First-principles data

Task: estimate the PBE+U result for monoclinic CrGe9O20 (C2/m, no. 12).
Answer: highest spin moment of any atom 2.170 Bohr magnetons

Q: What does HSE give for Na2Ti3Cl8 (R-3m)?
A: The highest spin moment of any atom is 1.708 Bohr magnetons.

Q: What does r²SCAN give for orthorhombic Cr3LiO8 (Pnnm, no. 58) (FM ordering)?
A: The highest spin moment of any atom is 2.302 Bohr magnetons.

Task: estimate the PBE+U result for MgAgFeF6 (P321).
Answer: highest spin moment of any atom 4.430 Bohr magnetons

Q: What does HSE give for B8 FeO (P6_3/mmc, no. 194)?
A: The highest spin moment of any atom is 3.452 Bohr magnetons.
Experiment gives FeO (Fm-3m) an ordered moment of 4.03 μB (for Fe, for the composition Fe₀.₉₉O, at 8 K, by neutron diffraction, on a powder).

Task: estimate the r²SCAN result for LaMnGe2O7 (Cmme).
Answer: highest spin moment of any atom 3.740 Bohr magnetons

Q: What does GGA-PBEsol give for LiInFe4O8 (F-43m) (remark: not the ground state; doubtful)?
A: The highest spin moment of any atom is 3.510 Bohr magnetons.

Task: estimate the GGA-PBEsol result for Pb2FeBiO6 (P4/mmm).
Answer: highest spin moment of any atom 3.015 Bohr magnetons

Task: estimate the GGA-PBE result for Ti2Ni3Si (P63/mmc).
Answer: highest spin moment of any atom 0.000 Bohr magnetons

Q: What does GGA-PBE give for tetragonal MnCdTe2 (I-42d, no. 122)?
A: The highest spin moment of any atom is 4.154 Bohr magnetons.

Q: What does r²SCAN give for tetragonal CrRuSr2O6 (I4/m, no. 87)?
A: The highest spin moment of any atom is 2.740 Bohr magnetons.

Q: What does PBE+U give for Eu2Zn2P3 (C2/m)?
A: The highest spin moment of any atom is 6.720 Bohr magnetons.